{"formula": "LaScZn4", "sg": "F-43m", "case": "Ti substituting for Sc, 1 in 4", "xc": "DFT (LDA)", "density of states within about 0.4 eV of the Fermi energy [states/eV per atom]": 0.756, "electron spin polarization in an energy window around E_F [%]": 6.88, "total magnetic moment per cell [μ_B]": 1.571, "maximum site-projected spin moment [μ_B]": 0.937}
{"formula": "D019 WIr3", "case": "Sb-on-W substitution, x_Sb = 25%", "xc": "DFT-r2SCAN", "density of states within about 0.4 eV of the Fermi energy [states/eV per atom]": 0.523}
{"formula": "Hf6NO", "sg": "P-31c", "xc": "DFT-PBEsol", "density of states within about 0.4 eV of the Fermi energy [states/eV per atom]": 0.546, "G_Hill [GPa]": 82.13, "Young's modulus (Voigt–Reuss–Hill average) [GPa]": 210.4, "stiffness matrix element C11 [GPa]": 258.6, "stiffness matrix element C12 [GPa]": 114.3, "stiffness matrix element C13 [GPa]": 105.2}
{"formula": "ordered Ta0.5Nb2.5Ir", "sg": "P-4m2", "case": "neutral Nb-site vacancy (site 1 of 2), calculated in a cell of 32 atoms", "xc": "DFT-HSE06", "density of states within about 0.4 eV of the Fermi energy [states/eV per atom]": 0.500}
{"formula": "Sc4Ga3Si", "sg": "Pmm2", "case": "Sb-on-Si substitution, 1-in-4 replacement", "xc": "TASK", "density of states within about 0.4 eV of the Fermi energy [states/eV per atom]": 0.585}
{"formula": "Au5AgZn4", "sg": "P4/mmm", "case": "Mg-on-Zn substitution (8-fold site), 1-in-16 replacement", "xc": "DFT-r2SCAN", "density of states within about 0.4 eV of the Fermi energy [states/eV per atom]": 0.233}
{"formula": "Pt5Ni2Si", "sg": "Pbam", "xc": "DFT-PBEsol", "density of states within about 0.4 eV of the Fermi energy [states/eV per atom]": 1.097, "electron spin polarization in an energy window around E_F [%]": -16.90, "maximum site-projected spin moment [μ_B]": 0.412}
{"formula": "Sn3Ge4C", "sg": "P3m1", "xc": "OFR2", "density of states within about 0.4 eV of the Fermi energy [states/eV per atom]": 0.144}
{"formula": "YPt4GaAl2", "sg": "R-3m", "xc": "DFT-PBEsol", "density of states within about 0.4 eV of the Fermi energy [states/eV per atom]": 0.245}
{"formula": "TiCu2Al", "sg": "Fm-3m", "case": "Ge substituting for Al, 1 in 8", "xc": "DFT (LDA)", "density of states within about 0.4 eV of the Fermi energy [states/eV per atom]": 0.502}
{"formula": "Pd2NiSn4", "sg": "R-3m", "case": "Sb substituting for Sn (7-fold site), 1 in 16", "xc": "DFT-PBEsol", "density of states within about 0.4 eV of the Fermi energy [states/eV per atom]": 0.392}
{"formula": "Ir7Si", "sg": "Fm-3m", "xc": "OFR2", "density of states within about 0.4 eV of the Fermi energy [states/eV per atom]": 0.810}
{"formula": "Y2CuSe", "sg": "P2_1/m", "xc": "MS1", "density of states within about 0.4 eV of the Fermi energy [states/eV per atom]": 0.626}
{"formula": "Ta3V3Co10", "sg": "Imm2", "xc": "DFT-PBEsol", "density of states within about 0.4 eV of the Fermi energy [states/eV per atom]": 1.092, "Γ-point frequency of the computational cell's topmost phonon branch [cm^-1]": 295.3, "mixing energy relative to V3Co5 and Ta3Co5 in the Cmmm structure [meV per atom]": -6.256}
{"formula": "Ta7VCr2Mn2", "sg": "I4mm", "xc": "DFT-PBEsol", "density of states within about 0.4 eV of the Fermi energy [states/eV per atom]": 0.804, "mixing energy relative to V4CrMn and Ta4CrMn in the P4/mmm structure [meV per atom]": 24.62}
{"formula": "IrCo5", "sg": "Cm", "xc": "DFT-r2SCAN", "density of states within about 0.4 eV of the Fermi energy [states/eV per atom]": 0.864, "electron spin polarization in an energy window around E_F [%]": -53.58, "maximum site-projected spin moment [μ_B]": 1.947}
{"formula": "Au6In3Sb2", "sg": "P2_1/c", "xc": "HISS", "density of states within about 0.4 eV of the Fermi energy [states/eV per atom]": 0.262}
{"formula": "PtPd2Al", "sg": "Fmmm", "xc": "r²SCAN+rVV10", "density of states within about 0.4 eV of the Fermi energy [states/eV per atom]": 0.543}
{"formula": "HfNiGa", "sg": "P-62m", "xc": "DFT-r2SCAN", "density of states within about 0.4 eV of the Fermi energy [states/eV per atom]": 0.356}
{"formula": "SrAu10Zn2", "sg": "P-1", "case": "neutral Au self-interstitial, calculated in a cell of 26 atoms", "xc": "HSE12s", "density of states within about 0.4 eV of the Fermi energy [states/eV per atom]": 0.238}
{"formula": "CuFeSb", "sg": "R-3m", "expt.": "CuFeSb (P4/nmm): ordered moment 1.5 μB (for Fe, neutron powder diffraction)", "xc": "DFT (LDA)", "density of states within about 0.4 eV of the Fermi energy [states/eV per atom]": 0.774, "electron spin polarization in an energy window around E_F [%]": -36.87, "maximum site-projected spin moment [μ_B]": 1.734}
{"formula": "YSi2", "sg": "Fddd", "xc": "SG4", "density of states within about 0.4 eV of the Fermi energy [states/eV per atom]": 0.414}
{"formula": "CaLa2Ir", "sg": "R3m", "xc": "HISS", "density of states within about 0.4 eV of the Fermi energy [states/eV per atom]": 0.753}
{"formula": "SnSi5C2Ge4", "sg": "P3m1", "case": "neutral Ge-site vacancy (site 2 of 4), calculated in a cell of 36 atoms", "xc": "BLYP", "density of states within about 0.4 eV of the Fermi energy [states/eV per atom]": 0.172}
{"formula": "ε-Mn4N", "case": "Ag-on-Mn substitution (12-fold site), 1-in-32 replacement", "xc": "r²SCAN+rVV10", "density of states within about 0.4 eV of the Fermi energy [states/eV per atom]": 0.727, "electron spin polarization in an energy window around E_F [%]": -45.33, "total magnetic moment per cell [μ_B]": 108, "maximum site-projected spin moment [μ_B]": 4.017}
{"formula": "Sc5TiAs6", "sg": "C2/m", "xc": "DFT-PBEsol", "density of states within about 0.4 eV of the Fermi energy [states/eV per atom]": 0.302}
{"formula": "Zr3NbCu2", "sg": "P4/mmm", "xc": "DFT-PBEsol", "density of states within about 0.4 eV of the Fermi energy [states/eV per atom]": 1.136}
{"formula": "ScIrAu2", "sg": "P4/mmm", "xc": "DFT-r2SCAN", "density of states within about 0.4 eV of the Fermi energy [states/eV per atom]": 0.184}
{"formula": "ScCoTiSi2", "sg": "C2/m", "xc": "DFT-HSE06", "density of states within about 0.4 eV of the Fermi energy [states/eV per atom]": 0.333}
{"formula": "2H-NbSe2", "case": "N-on-Se substitution, 1-in-16 replacement", "xc": "DFT (LDA)", "remark": "doubtful: the cells may differ in a second way, such as a distortion that only some of them made, so their differences needn't come from the stated change", "density of states within about 0.4 eV of the Fermi energy [states/eV per atom]": 0.688}
{"formula": "δ′-Ti2N", "sg": "I41/amd", "case": "As substituting for Ti, 1 in 20", "xc": "r²SCAN+D3(BJ)-ATM", "density of states within about 0.4 eV of the Fermi energy [states/eV per atom]": 0.499}
{"formula": "SrMg2Ag2Sn2", "sg": "R-3m", "case": "neutral Mg-on-Sr antisite, calculated in a cell of 28 atoms", "xc": "DFT-HSE06", "density of states within about 0.4 eV of the Fermi energy [states/eV per atom]": 0.220}